First-principles data

Formula & Space group & Theory & Result & expt. \\
\hline
Fr2NaTlCl6 & Fm-3m & r2SCAN+rVV10 & nearest-neighbour Tl–Cl distance 2.59 Å; nearest-neighbour Na–Cl distance 2.73 Å; nearest-neighbour Fr–Cl distance 3.76 Å & - \\
Ca2Bi2Se5 & P-3m1 & r2SCAN+rVV10 & average electron effective mass 0.29 m_0 & - \\
tetragonal spinel ZnMn2O4 & - & r2SCAN+U & formation energy per atom -1.97 eV atom⁻¹ & formation enthalpy = -1337 kJ/mol (hetaerolite, 298.15 K) \\
Ca2Al3Si3O13 & P2_1/m & r²SCAN & net magnetic moment μ 0.05 Bohr magnetons per atom & - \\
BaYFe4O7 & C2 & r2SCAN+U & average electron effective mass 38.00 m_0 & - \\
perovskite SmScO3 & - & r2SCAN shifted to the HSE06 gap & n (E ∥ a, λ = 589 nm) 2.06; refractive index n along [010] at λ = 589 nm 2.02; refractive index for 589 nm light polarised parallel to the c-axis 2.07 & SmScO3 (Pnma): refractive index = 2.07 (film, ellipsometry at 400 nm) \\
CuNb2CS2 & P3m1 & r²SCAN & calculated band gap Eg 0.00 eV & - \\
Y5ScAg4 & P4/mmm & r²SCAN & net magnetic moment μ 0.00 Bohr magnetons per atom & - \\
LaFe2Ga2B & P4/mmm & r²SCAN & reflectance at a wavelength of 450 nm 44 %; reflectance at a wavelength of 550 nm 48 %; reflectance at a wavelength of 633 nm 49 %; reflectance at a wavelength of 650 nm 50 % & - \\
CuNpO2(TeO3)2 & P-1 & r2SCAN+rVV10 & atomic volume 14.8 Å3/atom & - \\
CaIn2Se4 & Cccm & r2SCAN+rVV10 & single-crystal elastic constant C11 109 GPa; single-crystal elastic constant C12 19.4 GPa; single-crystal elastic constant C13 20.1 GPa; single-crystal elastic constant C22 55.8 GPa; single-crystal elastic constant C23 19.3 GPa; single-crystal elastic constant C33 65.8 GPa & - \\
ScCoCuSi2 & I-4m2 & r²SCAN & K0 140 GPa & - \\
Ba2MnScO6 & Fm-3m & r2SCAN+U & ratio of absorption cross-section to particle volume for a small sphere suspended in water at wavelengths of 400 to 700 nm 1.9 μm²/μm³; ratio of absorption cross-section to particle volume for a small sphere suspended in water at wavelengths of 700 to 1350 nm 3.3 μm²/μm³ & - \\
ZrPdZn2 & Pmmn & r²SCAN & mean imaginary part of the interband dielectric function from 800 to 2500 nm 25 & - \\
RbSnSbTe3 & P2_1/m & r2SCAN+rVV10 shifted to the HSE06 gap & refractive index in the long-wavelength limit 3.65; electronic contribution to the dielectric constant 13.3; RI at 589 nm 4.20; birefringence in the long-wavelength limit 0.982; birefringence Δn at 589 nm 0.836; optical absorption edge at 1 μm⁻¹ (direct transitions only) 1.12 eV & - \\
TaVSi & P4/nmm & r²SCAN & electron occupation of the 5d subshell per tantalum atom 4.2; centroid of the occupied Ta 5d PDOS (EF = 0) -2.91 eV; electron occupation of the 3d subshell per vanadium atom 4.0; centroid of the occupied V 3d PDOS (EF = 0) -2.10 eV; electron occupation of the 3p subshell per silicon atom 3.0; centroid of the occupied Si 3p PDOS (EF = 0) -4.10 eV & - \\
RhPtCu2 & R-3m & r²SCAN & site-averaged Rh spin moment (incl. induced contributions) 0.39 μB & - \\
Mg2Pd2In & P4/mbm & r²SCAN & interband ε2 at 0.5 eV 100; interband ε2 at 0.75 eV 41; interband ε2 at 1 eV 29; interband ε2 at 1.25 eV 20; interband ε2 at 1.5 eV 14; interband ε2 at 2 eV 9.9 & - \\
CsGdTe4 & P4/nbm & r2SCAN+rVV10 shifted to the HSE06 gap & refractive index in the long-wavelength limit 3.00; electronic contribution to the dielectric constant 9.02; RI at 589 nm 3.86; birefringence in the long-wavelength limit 0.845; birefringence Δn at 589 nm 1.798; optical absorption edge at 1 μm⁻¹ (direct transitions only) 1.73 eV & - \\
Zn3MnO4 & Pmn2_1 & HSE06 & calculated minimum direct energy gap 1.62 eV & - \\
WMoSe2S2 & P-6m2 & r2SCAN+rVV10 & average electron effective mass 0.64 m_0 & - \\
RbHgAlF6 & P312 & r²SCAN & calculated minimum direct energy gap 3.86 eV; calculated fundamental gap including spin–orbit effects 3.70 eV & - \\
Hf2Pt9Al & P4/mmm & r²SCAN & interband ε2 at 0.5 eV 20; interband ε2 at 0.75 eV 25; interband ε2 at 1 eV 24; interband ε2 at 1.25 eV 20; interband ε2 at 1.5 eV 21; interband ε2 at 2 eV 32 & - \\
Sr2Au & Pnma & r²SCAN & electron occupation of the 5d subshell per gold atom 9.9; centroid of the occupied Au 5d PDOS (EF = 0) -4.62 eV & - \\